First-principles data

Sc8Te [I4/mmm, no. 139], (110) slab by the study of adsorption in BEEF-vdW (on RPBE's structures) => BEEF-vdW error estimate for E_ads(O) 0.47 eV
SrLaAuSi3 [Fmmm, no. 69] by r2SCAN => formation enthalpy -0.76 eV atom⁻¹
Sc4HfN5 [Immm] by PBEsol (remark: 100% if the elements aren't told apart) => area fraction of the dominant facet family in the Wulff shape 67 %
barium disilicide (BaSi2) [I4_1/amd, no. 141], (101) slab by r2SCAN => electron work function 1.98 eV
Y5BTe4 [I4/m, no. 87] by r²SCAN+rVV10 => bulk elastic modulus 64 GPa
Tl3MnO4 [P6_3, no. 173] by r²SCAN+U => theoretical minimum vertical gap between the valence and conduction bands 1.71 eV
Bi11GaF36 [C2, no. 5] by r²SCAN0 => theoretical minimum vertical gap between the valence and conduction bands 7.56 eV, density ρ 8.21 g cm⁻³, decomposition energy ΔE_d (compound minus competing phases) 33 meV/atom
titanium niobium oxide (TiNb2O7) [Cm, no. 8] by HSE06 => V/N 13.2 Å^3/atom
rhombohedral aluminum carbide, no spin by r2SCAN => formation enthalpy -0.22 eV atom⁻¹; vs experiment: Al4C3 (R-3m): formation enthalpy -207.3 kJ/mol (298 K, solution calorimetry in hydrochloric acid)
Zr8O3N2 [C2/m, no. 12] by r2SCAN => elongation ratio of the Wulff shape 1.02, flatness of the Wulff construction 1.09, area fraction of the dominant facet family in the Wulff shape 19 %, area-weighted mean surface energy from the Wulff construction 1.79 J/m2, energy of formation of a 5 nm nanocrystal -1.722 eV atom⁻¹, sphericity (Wulff construction) 0.95
Zn2GeSe4 [I-42m, no. 121] by HSE06 => theoretical energy gap 2.53 eV
Ag2ZnSiSe4 [Pc] by HSE06 => V/N 24.5 Å^3/atom